Calculated properties

* BeGa₂SnP₄ (#82), temperature: 300: Boltzmann equation in PET-MAD, on a structure that the potential relaxed and DFT didn't relative coherence contribution to the lattice thermal conductivity at 300 K (BTE, machine-learned potential) 0.17 %, four-phonon scattering fraction for heat-carrying phonons at 300 K (BTE, MLIP) 7.3 %, phonon MFP at 50% of cumulative κL at 300 K from the Boltzmann transport equation with an MLIP 510.2 nm, MLIP lattice thermal conductivity in the a direction at 300 K from the phonon BTE 34.29 W m-1 K-1, phononic thermal conductivity κph parallel to the crystallographic b axis at 300 K from the BTE with a machine learning potential (MLP) 34.29 W m-1 K-1, lattice contribution to the c-axis thermal conductivity at 300 K from Boltzmann transport theory with a machine learning potential (MLP) 28.03 W m-1 K-1
* MgPtO₃ (#148), temperature: 300: Boltzmann equation in PET-MAD, on a structure that the potential relaxed and DFT didn't relative coherence contribution to the lattice thermal conductivity at 300 K (BTE, machine-learned potential) 1.25 %, four-phonon scattering fraction for heat-carrying phonons at 300 K (BTE, MLIP) 5.2 %, phonon MFP at 50% of cumulative κL at 300 K from the Boltzmann transport equation with an MLIP 62.9 nm, MLIP lattice thermal conductivity in the a direction at 300 K from the phonon BTE 21.63 W m-1 K-1, phononic thermal conductivity κph parallel to the crystallographic b axis at 300 K from the BTE with a machine learning potential (MLP) 21.63 W m-1 K-1, lattice contribution to the c-axis thermal conductivity at 300 K from Boltzmann transport theory with a machine learning potential (MLP) 12.46 W m-1 K-1
* Ag₂MgSiTe₄ (#31), temperature: 300: Boltzmann equation in PET-MAD, on a structure that the potential relaxed and DFT didn't relative coherence contribution to the lattice thermal conductivity at 300 K (BTE, machine-learned potential) 7.69 %, four-phonon scattering fraction for heat-carrying phonons at 300 K (BTE, MLIP) 15.7 %, phonon MFP at 50% of cumulative κL at 300 K from the Boltzmann transport equation with an MLIP 52.2 nm, MLIP lattice thermal conductivity in the a direction at 300 K from the phonon BTE 1.09 W m-1 K-1, phononic thermal conductivity κph parallel to the crystallographic b axis at 300 K from the BTE with a machine learning potential (MLP) 1.02 W m-1 K-1, lattice contribution to the c-axis thermal conductivity at 300 K from Boltzmann transport theory with a machine learning potential (MLP) 1.18 W m-1 K-1
* SrHfAs₂ (#166), temperature: 300, grain: 50: Boltzmann equation in PET-MAD, on a structure that the potential relaxed and DFT didn't relative coherence contribution to the lattice thermal conductivity at 300 K (BTE, machine-learned potential) 1.39 %, four-phonon scattering fraction for heat-carrying phonons at 300 K (BTE, MLIP) 6.8 %, phonon MFP at 50% of cumulative κL at 300 K from the Boltzmann transport equation with an MLIP 23.5 nm, MLIP lattice thermal conductivity in the a direction at 300 K from the phonon BTE 5.01 W m-1 K-1, phononic thermal conductivity κph parallel to the crystallographic b axis at 300 K from the BTE with a machine learning potential (MLP) 5.01 W m-1 K-1, lattice contribution to the c-axis thermal conductivity at 300 K from Boltzmann transport theory with a machine learning potential (MLP) 4.35 W m-1 K-1
* MgVO₂ (#166), temperature: 300: Boltzmann equation in PET-OMat, on a structure that the potential relaxed and DFT didn't relative coherence contribution to the lattice thermal conductivity at 300 K (BTE, machine-learned potential) 0.79 %, four-phonon scattering fraction for heat-carrying phonons at 300 K (BTE, MLIP) 12.4 %, phonon MFP at 50% of cumulative κL at 300 K from the Boltzmann transport equation with an MLIP 20.9 nm, MLIP lattice thermal conductivity in the a direction at 300 K from the phonon BTE 26.13 W m-1 K-1, phononic thermal conductivity κph parallel to the crystallographic b axis at 300 K from the BTE with a machine learning potential (MLP) 26.13 W m-1 K-1, lattice contribution to the c-axis thermal conductivity at 300 K from Boltzmann transport theory with a machine learning potential (MLP) 20.25 W m-1 K-1
* PdPt₃S₄ (#84), temperature: 300: Boltzmann equation in PET-MAD, on a structure that the potential relaxed and DFT didn't relative coherence contribution to the lattice thermal conductivity at 300 K (BTE, machine-learned potential) 0.61 %, four-phonon scattering fraction for heat-carrying phonons at 300 K (BTE, MLIP) 11.3 %, phonon MFP at 50% of cumulative κL at 300 K from the Boltzmann transport equation with an MLIP 141.5 nm, MLIP lattice thermal conductivity in the a direction at 300 K from the phonon BTE 23.18 W m-1 K-1, phononic thermal conductivity κph parallel to the crystallographic b axis at 300 K from the BTE with a machine learning potential (MLP) 23.18 W m-1 K-1, lattice contribution to the c-axis thermal conductivity at 300 K from Boltzmann transport theory with a machine learning potential (MLP) 21.83 W m-1 K-1
* Ag₂CdSnTe₄ (#121), temperature: 300: Boltzmann equation in PET-MAD, on a structure that the potential relaxed and DFT didn't relative coherence contribution to the lattice thermal conductivity at 300 K (BTE, machine-learned potential) 7.67 %, four-phonon scattering fraction for heat-carrying phonons at 300 K (BTE, MLIP) 32.5 %, phonon MFP at 50% of cumulative κL at 300 K from the Boltzmann transport equation with an MLIP 53.1 nm, MLIP lattice thermal conductivity in the a direction at 300 K from the phonon BTE 1.21 W m-1 K-1, phononic thermal conductivity κph parallel to the crystallographic b axis at 300 K from the BTE with a machine learning potential (MLP) 1.21 W m-1 K-1, lattice contribution to the c-axis thermal conductivity at 300 K from Boltzmann transport theory with a machine learning potential (MLP) 1.08 W m-1 K-1
* MgAl₂O₄ (#227), temperature: 300: Boltzmann equation in PET-MAD, on a structure that the potential relaxed and DFT didn't relative coherence contribution to the lattice thermal conductivity at 300 K (BTE, machine-learned potential) 3.31 %, four-phonon scattering fraction for heat-carrying phonons at 300 K (BTE, MLIP) 2.2 %, phonon MFP at 50% of cumulative κL at 300 K from the Boltzmann transport equation with an MLIP 70.5 nm, MLIP lattice thermal conductivity in the a direction at 300 K from the phonon BTE 33.24 W m-1 K-1, phononic thermal conductivity κph parallel to the crystallographic b axis at 300 K from the BTE with a machine learning potential (MLP) 33.24 W m-1 K-1, lattice contribution to the c-axis thermal conductivity at 300 K from Boltzmann transport theory with a machine learning potential (MLP) 33.24 W m-1 K-1 [expt.: thermal conductivity 0.15 W/(cm K) (spinel, single crystal, 298 K), thermal conductivity 19 W/(m K) (295 K)]
* Rb₄ZnSnBi₂Te₂ (#49), temperature: 300: Boltzmann equation in PET-MAD, on a structure that the potential relaxed and DFT didn't relative coherence contribution to the lattice thermal conductivity at 300 K (BTE, machine-learned potential) 16.66 %, four-phonon scattering fraction for heat-carrying phonons at 300 K (BTE, MLIP) 12.6 %, phonon MFP at 50% of cumulative κL at 300 K from the Boltzmann transport equation with an MLIP 12.8 nm, MLIP lattice thermal conductivity in the a direction at 300 K from the phonon BTE 0.47 W m-1 K-1, phononic thermal conductivity κph parallel to the crystallographic b axis at 300 K from the BTE with a machine learning potential (MLP) 0.28 W m-1 K-1, lattice contribution to the c-axis thermal conductivity at 300 K from Boltzmann transport theory with a machine learning potential (MLP) 0.75 W m-1 K-1
* Ba2WO5 (Pnma), temperature: 300: Boltzmann equation in PET-MAD, on a structure that the potential relaxed and DFT didn't relative coherence contribution to the lattice thermal conductivity at 300 K (BTE, machine-learned potential) 23.96 %, four-phonon scattering fraction for heat-carrying phonons at 300 K (BTE, MLIP) 6.4 %, phonon MFP at 50% of cumulative κL at 300 K from the Boltzmann transport equation with an MLIP 6.2 nm, MLIP lattice thermal conductivity in the a direction at 300 K from the phonon BTE 1.39 W m-1 K-1, phononic thermal conductivity κph parallel to the crystallographic b axis at 300 K from the BTE with a machine learning potential (MLP) 2.42 W m-1 K-1, lattice contribution to the c-axis thermal conductivity at 300 K from Boltzmann transport theory with a machine learning potential (MLP) 1.31 W m-1 K-1
* CsAlSi₁₆ (#227), temperature: 300: Boltzmann equation in PET-MAD, on a structure that the potential relaxed and DFT didn't relative coherence contribution to the lattice thermal conductivity at 300 K (BTE, machine-learned potential) 3.15 %, four-phonon scattering fraction for heat-carrying phonons at 300 K (BTE, MLIP) 7.4 %, phonon MFP at 50% of cumulative κL at 300 K from the Boltzmann transport equation with an MLIP 56.0 nm, MLIP lattice thermal conductivity in the a direction at 300 K from the phonon BTE 9.86 W m-1 K-1, phononic thermal conductivity κph parallel to the crystallographic b axis at 300 K from the BTE with a machine learning potential (MLP) 9.86 W m-1 K-1, lattice contribution to the c-axis thermal conductivity at 300 K from Boltzmann transport theory with a machine learning potential (MLP) 9.86 W m-1 K-1
* Ag₂ZnSiTe₄ (#82), temperature: 300: Boltzmann equation in PET-MAD, on a structure that the potential relaxed and DFT didn't relative coherence contribution to the lattice thermal conductivity at 300 K (BTE, machine-learned potential) 4.83 %, four-phonon scattering fraction for heat-carrying phonons at 300 K (BTE, MLIP) 17.5 %, phonon MFP at 50% of cumulative κL at 300 K from the Boltzmann transport equation with an MLIP 76.9 nm, MLIP lattice thermal conductivity in the a direction at 300 K from the phonon BTE 1.74 W m-1 K-1, phononic thermal conductivity κph parallel to the crystallographic b axis at 300 K from the BTE with a machine learning potential (MLP) 1.74 W m-1 K-1, lattice contribution to the c-axis thermal conductivity at 300 K from Boltzmann transport theory with a machine learning potential (MLP) 1.67 W m-1 K-1